First-principles data

DFT-r2SCAN gives NbSn [I4/mmm] an a-axis lattice constant of 3.462 Å, a unit-cell edge length c of 15.07 Å, a mass per unit volume of 7.784 g/cm^3, an average nearest-neighbour interatomic distance of 2.880 Å, a shortest Sn–neighbor distance in the first coordination shell of 2.915 Å and a d_max from Sn to its first coordination shell of 3.034 Å.
PET-OMat-S (machine-learned potential) predicts that PbSn4As2 [P1] has a modulus of rigidity (Hill average) of 8.42 GPa, a Young's modulus (Voigt–Reuss–Hill average) of 22.53 GPa, a VRH Poisson's ratio of 0.337, a speed of sound (longitudinal, polycrystalline) of 2.344 km/s, an aggregate shear-wave velocity V_S of 1.162 km/s and a θ_D from elastic constants of 122.8 K.
SevenNet-l3i5 (machine-learned potential) gives L12 Pd3Ti [Pm-3m] ((111)-plane biaxial strain: +2.4%) a volume of 15.5 Å^3/atom. Experiment gives unstrained Pd3Ti (Pm-3m) a volume of 13.94 Å³/atom (diffraction).
DFT-HSE06 gives PbPd6Bi [P4/mmm] (remark: doubtful: it includes the strain energy of another functional's geometry) a formation energy per atom of -0.46 eV atom⁻¹.
DFT-r2SCAN predicts that TiSiGe [P2/c] ((010)-plane biaxial strain: -4.5%) has an a-axis lattice constant of 4.656 Å, a b lattice parameter of 8.784 Å, a unit-cell edge length c of 4.652 Å, a mass per unit volume of 5.961 g/cm^3, an average nearest-neighbour interatomic distance of 2.536 Å and a shortest Ti–neighbor distance in the first coordination shell of 2.542 Å.
SG4 predicts that Pb4MgSSe4 [I4/m] ((001)-plane biaxial strain: +1%) has an electron effective mass m* of 0.19 mₑ.
DFT-PBEsol gives PbCdCu2S3Te [Cm] a mass per unit volume of 5.929 g/cm^3, an average nearest-neighbour interatomic distance of 2.380 Å, an a-axis lattice constant of 8.063 Å, a b lattice parameter of 8.154 Å, a unit-cell edge length c of 6.990 Å and an angle β between the conventional lattice vectors a and c of 125.2 °.
OFR2 gives RhKCsF6 [P3m1] (remark: doubtful: the gap is so narrow that the bands may be crossed or inverted) a calculated energy gap of 0.06 eV.
DFT-r2SCAN gives Co5WTa2 [Pmmm] (under 4 GPa pressure) an a-axis lattice constant of 3.602 Å, a b lattice parameter of 3.632 Å, a unit-cell edge length c of 7.562 Å, a mass per unit volume of 14.10 g/cm^3, an average nearest-neighbour interatomic distance of 2.536 Å and a shortest Co–neighbor distance in the first coordination shell of 2.514 Å.
DFT-r2SCAN gives Pd8CuAuIn6 [I4/mmm] (-1.5% uniaxial strain along [100]) a volume of 16.8 Å^3/atom.
DFT-HSE06 predicts that YBO2Se [Cmc21] has a volume of 19.4 Å^3/atom.
MACE-MPA-0 (machine-learned potential) gives Zn3Dy3Si2Ge [P-62m] (remark: without LO-TO splitting) a highest Γ-point phonon frequency of 257 1/cm.
vdW-DF-cx gives C18H10Br2N2O4 [P21/c] (under 2 GPa pressure) a volume of 9.9 Å^3/atom. Measurements on C18H10Br2N2O4 (P21/c) at ambient pressure find a volume of 11.17 Å³/atom (298 K, diffraction).
MVS predicts that SrCaS2O8 [R-3] (-1.6% uniaxial strain along [0001]) has an electron effective mass m* of 0.49 mₑ.
DFT (LDA) predicts that Fe3Al [Fm-3m] has a magnetic moment per atom of 0.81 μB per atom. In the lab, it shows a saturation moment per atom of 1.3 μB.
DFT-PBEsol predicts that ordered RbTe0.75Se0.25 [Pm] ((001)-plane biaxial strain: +1.5%) has a calculated lowest direct bandgap of 1.018 eV.
DFT-PBEsol gives Zr4Fe7Ge6 [Im-3m] (remark: doubtful) a DOS near E_F (about ±0.4 eV) of 0.759 states/eV per atom, a degree of spin polarisation around E_F of -33.09 % and a maximum local spin moment of 1.158 μB.
DFT-PBEsol gives Co5Ge3 [Cmmm] ((010)-plane biaxial strain: -1.2%) a magnetic moment per atom of 0.08 μB per atom.
DFT (LDA) gives PbAl2MnO6 [R3] (remark: not the ground state) a maximum local spin moment of 2.910 μB.
v2-sregTM predicts that C3Si7 [Cm] (+2.4% biaxial strain in the (001) plane, other dimensions held) has a DOS near E_F (about ±0.2 eV) of 0.101 states/eV per atom.
DFT-PBEsol gives Cd2Ni3Y3N2 [R-3m] (constrained to the Y3Ni3Zn2N2 lattice) a DOS near E_F (about ±0.4 eV) of 0.490 states/eV per atom.
DFT-r2SCAN gives Ti3Nb3Pd2 [R32] a volume of 16.6 Å^3/atom.
GW (G0W0 from r2SCAN) gives WScLaO6 [P312] (constrained to the LaAlWO6 lattice) a calculated energy gap of 5.18 eV.
MS1 gives Ni4Ir4Fe [I4/mmm] a DOS near E_F (about ±0.2 eV) of 0.939 states/eV per atom, a degree of spin polarisation around E_F of 5.23 % and a maximum local spin moment of 2.627 μB.
MACE-MPA-0 (machine-learned potential) gives CuTa [Cmme] (constrained to the TaAu lattice) a modulus of rigidity (Hill average) of 22.30 GPa, a Young's modulus (Voigt–Reuss–Hill average) of 57.89 GPa, a VRH Poisson's ratio of 0.298, a speed of sound (longitudinal, polycrystalline) of 2.621 km/s, an aggregate shear-wave velocity V_S of 1.406 km/s and a θ_D from elastic constants of 178.4 K.
DFT-PBEsol gives In4P2BiSb [Pmm2] (-1% axial strain in the [100] direction) (remark: doubtful: the k-mesh, or the interpolation on it, may be too coarse) a volume of 30.1 Å^3/atom.
DFT-r2SCAN predicts that LiNbO3-type MnTiO3 has an a-axis lattice constant of 5.175 Å, a unit-cell edge length c of 13.81 Å, a mass per unit volume of 4.691 g/cm^3, an average nearest-neighbour interatomic distance of 1.916 Å, a shortest Mn–neighbor distance in the first coordination shell of 2.095 Å and a d_max from Mn to its first coordination shell of 2.243 Å. In the lab, MnTiO3 (R3c) shows a = 5.205, c = 13.7 Å (LiNbO3 structure (MnTiO3 II)) and a density of 4.68 g/cm³ (LiNbO3 structure (MnTiO3-II)).
TM gives A-type Y2O3 [P-3m1] a volume of 13.5 Å^3/atom. As measured, Y2O3 (Ia-3) has a volume of 14.89 Å³/atom (diffraction).
DFT (LDA) gives La2GeI2 [R-3m] (under 8 GPa pressure) a volume of 29.8 Å^3/atom. When La2GeI2 (R-3m) at ambient pressure is measured, the volume is 37.51 Å³/atom (diffraction).
DFT-PBEsol gives MgLi2SiTe4 [I-4] (constrained to the Li2MgGeTe4 lattice) a modulus of rigidity (Hill average) of 9.67 GPa, a Young's modulus (Voigt–Reuss–Hill average) of 25.71 GPa, an elastic stiffness c11 of 34.16 GPa, an elastic stiffness c12 of 18.24 GPa and an elastic stiffness c13 of 22.21 GPa.
DFT-PBEsol gives GdH3 [P63/mmc] ((0001)-plane biaxial strain: +2%) an out-of-plane strain normal to (0001) of -0.418 %.
DFT (LDA) gives Pt2VGe [I4/mmm] (remark: not the ground state) a DOS near E_F (about ±0.2 eV) of 0.784 states/eV per atom, an average electron speed at the Fermi level of 3.764 10⁵ m/s, a degree of spin polarisation around E_F of 22.65 % and a maximum local spin moment of 1.057 μB.